Computed values

Formula & Space group & Case & Method & Result & experimental value \\
\hline
scandium(III) nitride (ScN) & P6$_{3}$mc & at the lattice parameters of GaN & PBEsol & min. optical phonon freq. at Γ (imag. as negative) 122.2 cm^-1; average high-frequency dielectric constant 6.888; direction-averaged n(0) 2.624; birefringence Δn (n$_{e}$ − n$_{o}$) 0.055 & ScN (Fm-3m): electronic permittivity = 8.3 (film, spectroscopic ellipsometry); unstrained ScN (Fm-3m): refractive index = 2.46 \\
NaSb & P4/mmm & on the lattice of NaBi & PBEsol & min. optical phonon freq. at Γ (imag. as negative) 95.44 cm^-1 & - \\